Simulation summary

Crystal	Space group	System	Theory	Remark	Result	experimental value
Sr2SnSe4	Ama2	-	DFT-r2SCAN	-	computed largest Eg near the Fermi energy 2.435 eV; computed energy gap between occupied and unoccupied states 2.435 eV	-
Ga2BN3	Imm2	neutral nitrogen vacancy (next to 1 B), 30-atom host supercell	GW (G₀W₀@r²SCAN)	-	computed largest Eg near the Fermi energy 2.028 eV; computed energy gap between occupied and unoccupied states 1.057 eV	-
Al6P5As	C222	-	r²SCANh	-	computed largest Eg near the Fermi energy 2.280 eV; computed energy gap between occupied and unoccupied states 2.280 eV	-
Hf2ZrSn2S10	Cm	neutral zirconium antisite on the tin site (site 2 of 2), 30-atom host supercell	HSE06+D3(BJ)	-	computed largest Eg near the Fermi energy 1.281 eV; computed energy gap between occupied and unoccupied states 1.281 eV	-
francium astatide (FrAt)	Pm-3m	-	LAK	-	computed largest Eg near the Fermi energy 2.844 eV; computed energy gap between occupied and unoccupied states 2.844 eV	-
Sn2TiO4	P4_2/mbc	-	DD-r²SCANH	-	computed largest Eg near the Fermi energy 2.189 eV; computed energy gap between occupied and unoccupied states 2.189 eV	band gap = 1.5 eV (powder, surface photovoltage spectroscopy)
ordered AlP0.25As0.75	Pmn2_1	-	DFT-PBEsol	-	computed largest Eg near the Fermi energy 1.200 eV; computed energy gap between occupied and unoccupied states 1.200 eV	-
Li2SrSe2	P-3m1	neutral Se vacancy, 30-atom cell	vdW-DF2	-	computed largest Eg near the Fermi energy 1.684 eV; computed energy gap between occupied and unoccupied states 1.226 eV	-
KNaTa2O6	Fm-3m	substitutional strontium on the potassium site, site fraction 1/4	DFT-HSE06	-	computed largest Eg near the Fermi energy 3.663 eV; computed energy gap between occupied and unoccupied states 0.000 eV	-
ordered Cd0.75Hg0.25Te	P3m1	neutral cadmium vacancy (site 3 of 3), 32-atom host supercell	DSH	doubtful: the moment doesn't fit the electron count, so bands are partly filled on this k-mesh	computed largest Eg near the Fermi energy 0.791 eV; computed energy gap between occupied and unoccupied states 0.000 eV; total magnetization of the cell 0.999 Bohr magnetons; max. atomic spin moment ms 0.265 Bohr magnetons	Cd0.75Hg0.25Te (alloy, F-43m): optical gap = 1.03 eV (film, electrodeposited, annealed at 300 C, optical absorption)
Ba2P7Br	P21/m	neutral P interstitial, 40-atom cell	PBEsol+D3(BJ)	-	computed largest Eg near the Fermi energy 0.945 eV; computed energy gap between occupied and unoccupied states 0.000 eV	-
ScInGaN3	P3m1	neutral gallium vacancy (site 2 of 2), 36-atom host supercell	DFT-PBEsol	doubtful: the cell isn't fully relaxed	computed largest Eg near the Fermi energy 0.371 eV; computed energy gap between occupied and unoccupied states 0.000 eV	-
SrIn2N2	P6_3/mmc	-	DD-RSH-CAM	-	computed largest Eg near the Fermi energy 1.140 eV; computed energy gap between occupied and unoccupied states 1.140 eV	-
Sr3CaIrO6	R-3c	-	MS0	doubtful: the cell's symmetry or starting geometry may have kept it from a lower structure	computed largest Eg near the Fermi energy 2.817 eV; computed energy gap between occupied and unoccupied states 0.000 eV	-
Li2CrCl4	C2/c	-	PBEsol+U	not the ground state; doubtful	computed largest Eg near the Fermi energy 2.036 eV	-
BaBF5	Pmn2_1	-	evGW@r²SCAN	-	computed largest Eg near the Fermi energy 12.47 eV; computed energy gap between occupied and unoccupied states 12.47 eV	-